Computed values

| Compound | Space group | Functional | Volume [Å^3/atom] | experimental value |
|---|---|---|---|---|
| CsCl-type MnRh | - | SevenNet-0 (machine-learned potential) | 14 | volume = 14.10 Å³/atom (diffraction) |
| Pt3Ag2 | C2/m | r2SCAN | 16 | - |
| rhombohedral GeCrTe₃ | R-3, No. 148 | LDA | 27 | volume = 27.36 Å³/atom (270 K, diffraction) |
| Nb2WMo2 | R-3m | PBEsol | 16 | - |